Ga<sub>5</sub>P<sub>2</sub>AsSb<sub>2</sub> (I-4m2, #119) was studied in DFT (LDA), where its theoretical band-gap energy equals 0.32 eV.
the rubidium iridium sulfide RbIrS<sub>2</sub> (P-3m1, #164) was studied in DFT (PBEsol), where its theoretical band-gap energy equals 1.21 eV.
Within hybrid DFT (HSE06), Mo2O3 (R-3c) (+1.5% uniaxial strain along [11-20]) is found to have a theoretical band-gap energy of 0.00 eV.
Within hybrid DFT (HSE06), Ga<sub>7</sub>P<sub>5</sub>As<sub>2</sub> (R3m, #160) (in the unit cell of In<sub>7</sub>P<sub>5</sub>As<sub>2</sub>) is found to have a theoretical band-gap energy of 0.18 eV.
Within DFT (PBEsol), TaCoNiCu (Pmmm) (on the lattice of TaRuNiCu) is found to have a theoretical band-gap energy of 0.00 eV.
intermetallic CaIrGaAl (R3m, #160) was studied in hybrid DFT (HSE06), where its theoretical band-gap energy equals 0.00 eV.
B-Ta2O5 (C2/c) was studied in N12, where its theoretical band-gap energy equals 3.18 eV. In experiments on Ta2O5 (Amm2), the band gap is 4.0 eV (powder, diffuse reflectance).
intermetallic Fe<sub>3</sub>GaAl<sub>2</sub> (P4/mmm, #123) ((001)-plane biaxial strain: -1.2%) was studied in hybrid DFT (HSE06), where its theoretical band-gap energy equals 0.00 eV.
intermetallic NbAuIn<sub>2</sub> (P4/mmm, #123) (in the unit cell of NbCuIn<sub>2</sub>) was studied in hybrid DFT (HSE06), where its theoretical band-gap energy equals 0.00 eV.
Ag2HgCl2Br2 (C2) (+3.38% shear strain between [001] and [010]) was studied in PBEsol+D3, where its theoretical band-gap energy equals 1.11 eV.
HgCd<sub>2</sub>Mg<sub>2</sub>SeTe<sub>4</sub> (Cm, #8) ((010)-plane biaxial strain: -3%) was studied in DSH, where its theoretical band-gap energy equals 1.90 eV.
Within DFT (PBEsol), Ni3Al2Sn (P-3m1) is found to have a theoretical band-gap energy of 0.00 eV.
Within LC-ωPBE, SnZrSi2O7 (C2) is found to have a theoretical band-gap energy of 9.09 eV.
Within rVV10, Ti<sub>2</sub>S<sub>3</sub>Te (Pmn2<sub>1</sub>, #31) is found to have a theoretical band-gap energy of 0.00 eV.
Al<sub>4</sub>Zn<sub>2</sub>PdNiEu<sub>2</sub> (Amm2, #38) was studied in WC, where its theoretical band-gap energy equals 0.00 eV.
Within HSE06+D3(BJ), 1T-HfSe2 (P-3m1) (-0.5% uniaxial strain along [0001]) is found to have a theoretical band-gap energy of 1.16 eV. When unstrained HfSe2 (P-3m1) is measured, the band gap is 1.1 eV.
Within rSCAN, the potassium gold hydride K<sub>2</sub>AuH<sub>5</sub> (I4mm, #107) is found to have a theoretical band-gap energy of 1.87 eV.
the scandium gallium aluminum oxide ScGaAl<sub>2</sub>O<sub>6</sub> (R3m, #160) was studied in DFT (r2SCAN), where its theoretical band-gap energy equals 3.85 eV.
the scandium nickel carbide ScNiC<sub>2</sub> (P4/nmm, #129) was studied in WC, where its theoretical band-gap energy equals 0.00 eV.
Within evGW@r²SCAN, zinc-blende MgTe (+2% strain along [001], no Poisson relaxation) is found to have a theoretical band-gap energy of 4.30 eV. When unstrained MgTe (F-43m) is measured, the band gap is 3.5 eV (quoted in the Experimental column of Table 1).
MgZnTe2 (P-4m2) was studied in DD-RSH-CAM, where its theoretical band-gap energy equals 2.76 eV.
Within DFT (r2SCAN), AcK<sub>2</sub>SbSe<sub>4</sub> (P2/m, #10) is found to have a theoretical band-gap energy of 1.48 eV.
Al<sub>2</sub>InB<sub>2</sub>N<sub>5</sub> (Imm2, #44) (uniaxially strained by +3% along [001]) was studied in TPSS, where its theoretical band-gap energy equals 1.97 eV.
Cd<sub>3</sub>MgSeTe<sub>3</sub> (P3m1, #156) was studied in hybrid DFT (HSE06), where its theoretical band-gap energy equals 1.41 eV.